DFT results

Ge5Si7 in R3, P substituting for Si (next to 2 Ge and 2 Si), 7.14% P by PBEsol => unit-cell edge length a 6.761 angstrom, cell parameter along the c axis 19.17 angstrom, average distance from the impurity site to the 4 nearest atoms 2.371 angstrom, per-atom volume change ΔV/V0 -0.314 %
SiO2 in P1, P substituting for O (site 6 of 8), 1 in 16 by PBEsol => unit-cell edge length a 4.971 angstrom, lattice parameter b 6.989 angstrom, cell parameter along the c axis 6.988 angstrom, average distance from the impurity site to the 2 nearest atoms 2.232 angstrom, per-atom volume change ΔV/V0 1.073 %
hexagonal Nb3S4 in P63/m, #176 by PBE => unit-cell edge length a 9.638 angstrom, cell parameter along the c axis 3.391 angstrom; vs observed: a = 9.581, c = 3.375 Å (hexagonal)
Cu2Cd Laves phase in P63/mmc, #194 by PBE => unit-cell edge length a 5.078 angstrom, cell parameter along the c axis 8.040 angstrom; vs observed: a = 4.96, c = 7.99 Å (MgZn2 type (C14))
monoclinic PdNiTe2Se2 in P2/m, #10, In on the Pd site, 1/4 substitution by PBEsol => unit-cell edge length a 5.080 angstrom, lattice parameter b 3.737 angstrom, cell parameter along the c axis 6.666 angstrom, average distance from the impurity site to the 6 nearest atoms 2.822 angstrom, per-atom volume change ΔV/V0 3.129 %
tetragonal SnSiO4 in P-421m, #113 by PBEsol => unit-cell edge length a 4.473 angstrom, cell parameter along the c axis 5.931 angstrom, density ρ 5.901 g/cm^3, average nearest-neighbor distance 1.833 angstrom, shortest interatomic distance 1.794 angstrom
orthorhombic LiH2OBr in Cmcm, #63 by PBEsol => unit-cell edge length a 8.020 angstrom, lattice parameter b 7.841 angstrom, cell parameter along the c axis 7.778 angstrom; vs observed: a = 8.062, b = 7.994, c = 7.946 Å (powder, diffraction, on the paper's own axes)
trigonal Cd7ZnSe8 in P3m1, #156 by PBEsol => unit-cell edge length a 4.262 angstrom, cell parameter along the c axis 27.97 angstrom
rhombohedral lanthanum aluminum oxide in R-3c, #167 by PBE => unit-cell edge length a 5.411 angstrom, cell parameter along the c axis 13.19 angstrom, density ρ 6.373 g/cm^3, average nearest-neighbor distance 2.036 angstrom, La–neighbour distance averaged over the 12 closest atoms 2.705 angstrom; vs observed: a = 3.79 Å (pseudo-cubic perovskite, single crystal, pseudo-cubic lattice parameter), density 6.51 g/cm³ (pseudocubic perovskite, single crystal, 298 K)
monoclinic IrRh2Al3 in C2/m, #12 by LDA => unit-cell edge length a 4.185 angstrom, lattice parameter b 12.57 angstrom, cell parameter along the c axis 2.964 angstrom
cubic MnCrGe2 in Fm-3m, #225 by LDA => unit-cell edge length a 5.805 angstrom, density ρ 8.563 g/cm^3, average nearest-neighbor distance 2.514 angstrom, shortest interatomic distance 2.514 angstrom
CaCdGeP2 in P63mc by PBEsol => unit-cell edge length a 3.954 angstrom, cell parameter along the c axis 16.72 angstrom